DFT results

CoPt (Pm-3m)
functional: DFT-LDA
near-Fermi-level density of states (DOS, window half-width ≈ 0.2 eV): 1.913 states/eV per atom
mean Fermi speed: 2.203 10⁵ m/s
DOS spin polarization near E$_{F}$: -69.19 %
largest on-site spin moment: 1.759 μB
expt.: CoPt (P4/mmm): ordered moment 1.7 μB (for Co, on a powder)

ordered Sn$_{0.75}$Ge$_{0.25}$S$_{2}$, atomically thin sheet
functional: HSE06 hybrid DFT
theoretical band gap: 2.05 eV

ZnAl (R-3m)
functional: PET-MAD-S 1.6 (machine-learned potential)
remark: without LO-TO splitting
top zone-centre optical mode: 290 cm⁻¹

Ba$_{2}$ZrNbO$_{6}$ (P4/mmm), ε_[100] = +1%, uniaxial
functional: MACE-MPA-0 (machine-learned potential)
strain energy: 1.089 meV atom⁻¹
tension-positive uniaxial stress: 2.313 GPa

CoCu (Pm-3m)
functional: r2SCAN meta-GGA
remark: doubtful: it includes the strain energy of another functional's geometry
energy difference ΔE with respect to the P-6m2 phase: 198.8 meV atom⁻¹

CaH$_{2}$O$_{2}$, atomically thin sheet, biaxial strain ε$_{∥}$ = -1.5%
functional: DFT (PBE)
strain energy: 2.558 meV atom⁻¹
mean normal membrane stress (tension positive): -0.968 N/m

coesite (silicon dioxide), +1.5% biaxial strain parallel to (001)
functional: DFT (PBEsol)
strain energy: 2.781 meV atom⁻¹
average of the two in-plane principal stresses (tension taken as positive): 2.880 GPa

bismuth oxyselenide (I4/mmm)
functional: PBE+D3(BJ)
lowest zone-center optical phonon frequency (negative if imaginary): 51.07 cm⁻¹